At the DFT-r2SCAN level, Bi3SbO2S4 (Cm) (at 6 GPa) shows a volume of 20.2 Å³/atom. According to DFT-PBEsol, MoSnS4 (No. 109) has a formation energy of -0.38 eV/atom. At the DFT-HSE06 level, TaNb11 (No. 65) (at 3 GPa) shows a density of states within about 0.4 eV of the Fermi level of 1.171 states/eV per atom. At the WC level, GaIn5P6 (No. 156) ((0001)-plane biaxial strain: +2%) shows a calculated smallest direct gap of 0.275 eV. At the DFT-r2SCAN level, Ti2Zr2HfO10 (No. 160) (at 15 GPa) shows a volume of 9.7 Å³/atom. According to DFT-r2SCAN, Pb2CSn (No. 40) ((001) in-plane biaxial strain of +1.5%, no out-of-plane cell relaxation) has a density of states within about 0.2 eV of the Fermi level of 0.301 states/eV per atom, an energy relative to the unstrained cell of 3.239 meV/atom and a mean in-plane stress, positive in tension of 1.376 GPa. According to DFT-HSE06, V2MgP2O10 (No. 12) (ε_[010] = -1%, uniaxial) has a longest distance from V to its first shell of neighbours of 1.596 Å and a mean transverse strain of 0.243 %. At the r2SCAN+rVV10 level, PbO (P4/nmm) shows a density of 10.05 g/cm³, a mean distance to the nearest neighbour of 2.223 Å, a lattice constant a of 3.483 Å, a lattice constant c of 6.079 Å and a mean distance from the Pb site to its 4 nearest neighbours of 2.451 Å. Experimentally, PbO (P4/nmm) has a density of 9.13 g/cm³ (α) and a = 3.964 Å (litharge (red, α, B10 type)). According to DFT-HSE06, rutile CrO2 (P42/mnm) (remark: not the ground state) has a magnetic moment of 0.00 μB/atom. Experiment gives it a saturation moment per atom of 0.677 μB. At the PET-OMat-S (machine-learned potential) level, FeCuBi2O6 (R3) (remark: not the ground state; without LO-TO splitting) shows a highest zone-center phonon of 555 cm-1. At the r2SCAN+D3(BJ) level, GaP (No. 205) shows a calculated band gap of 0.54 eV. As measured, GaP (phase not stated) has a band gap of 2.24 eV (indirect, approximate). At the HSEsol level, Pd2BaSb2 (No. 139) (ε_[100] = +1.2%, uniaxial) shows a calculated band gap of 0.00 eV. At the DFT-r2SCAN level, GaInZn3Se6 (No. 146) shows a formation energy of -0.77 eV/atom. According to MS-PBEl, NbTaCN (No. 5) has a calculated band gap of 0.00 eV. At the PBEsol+DMFT level, FePtPd3Ir3 (Pmm2) (on the lattice of FePtPd3Ni3) shows a largest lasting moment of a d shell in the paramagnet of 2.155 μB and a largest instantaneous moment of a d shell of 2.551 μB. According to DFT-r2SCAN, ordered Ta0.6Nb0.4C (No. 71) ((010)-plane biaxial strain: +1.5%) has a density of states within about 0.2 eV of the Fermi level of 0.335 states/eV per atom, an energy relative to the unstrained cell of 12.42 meV/atom and a mean in-plane stress, positive in tension of 11.35 GPa. At the OFR2 level, CrMnRh4Al2 (P4/mmm) shows a density of states within about 0.2 eV of the Fermi level of 0.419 states/eV per atom, a spin polarisation near the Fermi level of 84.87 % and a largest spin moment on one atom of 3.677 μB. At the r2SCAN+rVV10 level, C6H10Cl4N4Pt (No. 2) shows a volume of 12.1 Å³/atom. Experiment gives it a volume of 12.15 Å³/atom (293 K, diffraction). At the DFT-HSE06 level, CuNiPdY3Si3 (No. 174) ((0001)-plane biaxial strain: +1.2%) shows a density of states within about 0.2 eV of the Fermi level of 0.224 states/eV per atom, an energy relative to the unstrained cell of 2.586 meV/atom and a mean in-plane stress, positive in tension of 1.946 GPa. At the PET-OMat-S (machine-learned potential) level, Ga2In4N3As3 (No. 156) shows an elastic constant C44 of 27.11 GPa, a Poisson's ratio (Hill average) of 0.342, a Vickers hardness (empirical estimate) of 3.764 GPa, a longitudinal speed of sound in a polycrystal of 4.226 km/s, a transverse speed of sound in a polycrystal of 2.072 km/s and an elastic Debye temperature of 252.6 K. At the DFT-PBEsol level, CoNi4 (I4/mmm) (remark: without LO-TO splitting) shows a highest zone-center phonon of 295 cm-1. At the mBJ level, ordered Mg0.875Zn0.125O (No. 166) shows a calculated band gap of 5.45 eV. According to DFT-HSE06, AlMo3C2 MAX phase has an elastic constant C33 of 390.2 GPa, an elastic constant C44 of 109.8 GPa, a Poisson's ratio (Hill average) of 0.299, a longitudinal speed of sound in a polycrystal of 7.139 km/s, a transverse speed of sound in a polycrystal of 3.823 km/s and an elastic Debye temperature of 552.1 K. At the DFT (LDA) level, C6H16O14 (No. 2) shows a calculated smallest direct gap of 5.189 eV.